Q: What does PBEsol give for Pd2AuIn [P4/mmm] (remark: without LO-TO splitting)?
A: The top optical phonon is 187 cm-1.

Task: estimate the PET-MAD-S 1.6 (machine-learned potential) result for CuInSn [P42/mmc] (remark: without LO-TO splitting).
Answer: top optical phonon 163 cm-1

Task: estimate the SevenNet-l3i5 (machine-learned potential) result for Zr2C [P-3m1] (in the unit cell of Nb2C) (remark: without LO-TO splitting).
Answer: top optical phonon 673 cm-1

Q: What does PBEsol give for InGa2Al3Sb6 [P3m1] (at 1 GPa) (remark: without LO-TO splitting)?
A: The top optical phonon is 329 cm-1.

Q: What does SevenNet-0 (machine-learned potential) give for TaPd [P4/nmm] (under uniaxial strain of +1.6% in the [100] direction, other dimensions fixed) (remark: without LO-TO splitting)?
A: The top optical phonon is 181 cm-1.

Q: What does PBEsol give for Heusler ZrCu2In (at 4 GPa) (remark: without LO-TO splitting)?
A: The top optical phonon is 205 cm-1.

Task: estimate the PET-OMat-S (machine-learned potential) result for CdHg2SSe2 [Cmc21] (remark: without LO-TO splitting).
Answer: top optical phonon 252 cm-1

Q: What does GFN1-xTB (tight binding) give for Pd7Ga [Fm-3m] (on the lattice of Pd7Sn) (remark: without LO-TO splitting)?
A: The top optical phonon is 214 cm-1.

Q: What does PET-OMat-S (machine-learned potential) give for BaCdS2 [R-3m] (remark: without LO-TO splitting)?
A: The top optical phonon is 378 cm-1.

Q: What does BEEF-vdW give for HfCo3B [Pm-3m] (remark: without LO-TO splitting)?
A: The top optical phonon is 675 cm-1.

Q: What does PBEsol give for TaPd2 [Immm] (-2.25% isotropic strain within the (100) plane) (remark: without LO-TO splitting)?
A: The top optical phonon is 227 cm-1.

Q: What does PBEsol give for Fe4Al3 [I4/mmm] (uniaxial [001] strain of +4.5%) (remark: without LO-TO splitting)?
A: The top optical phonon is 350 cm-1.

Q: What does PET-OMAD-S (machine-learned potential) give for PdGaSn [F-43m] (in the unit cell of PdAlSn) (remark: without LO-TO splitting)?
A: The top optical phonon is 172 cm-1.

Task: estimate the LDA result for HfPtPd2 [P4/mmm] (remark: without LO-TO splitting).
Answer: top optical phonon 206 cm-1

Task: estimate the PET-OMAD-S (machine-learned potential) result for CuZn2Ge [Pmm2] (remark: doubtful: it relaxed to a cell whose proportions differ from the given one's by over 8%; without LO-TO splitting).
Answer: top optical phonon 217 cm-1

Q: What does r2SCAN give for ordered PbSe0.5Te0.5 [R-3m] (+1.5% isotropic strain within the (0001) plane) (remark: without LO-TO splitting)?
A: The top optical phonon is 136 cm-1.

Q: What does PBEsol give for BaTiO3 [Amm2] (remark: without LO-TO splitting)?
A: The top optical phonon is 518 cm-1.
Experiment gives it a highest zone-centre phonon of 532 cm⁻¹ (Raman scattering).

Q: What does rVV10 give for GeClI [Pnma] (in the unit cell of SnClI) (remark: without LO-TO splitting)?
A: The top optical phonon is 267 cm-1.

Q: What does HSE06 give for ilmenite-type MgSiO3 (remark: without LO-TO splitting)?
A: The top optical phonon is 804 cm-1.
As measured, MgSiO3 (R-3) has a highest zone-centre phonon of 802 cm⁻¹ (powder, 293 K, Raman spectroscopy).

Q: What does r2SCAN give for MgTiO3 [C2/m] (remark: without LO-TO splitting)?
A: The top optical phonon is 852 cm-1.
As measured, MgTiO3 (R-3) has a highest zone-centre phonon of 714 cm⁻¹ (powder, 293 K, Raman spectroscopy).

Q: What does Stillinger-Weber (force field) give for ZnHg2TeSSe [P21] (remark: without LO-TO splitting)?
A: The top optical phonon is 401 cm-1.

Q: What does r2SCAN give for LiClF2 [C2/m] (remark: without LO-TO splitting)?
A: The top optical phonon is 488 cm-1.

Q: What does MACE-MPA-0 (machine-learned potential) give for Ta8Ge3C [P422] (remark: without LO-TO splitting)?
A: The top optical phonon is 292 cm-1.

Task: estimate the PBEsol result for Ti2Ga3N5 [Imm2] (remark: without LO-TO splitting).
Answer: top optical phonon 666 cm-1